DFT results

SrSiN2 [I-42d], on the lattice of SrGeN2 by evGW0@PBEsol → calculated smallest direct gap 4.359 eV [experiment: unstrained SrSiN2 (P21/c): optical gap = 4.2 eV (roughly, at an unstated temperature)]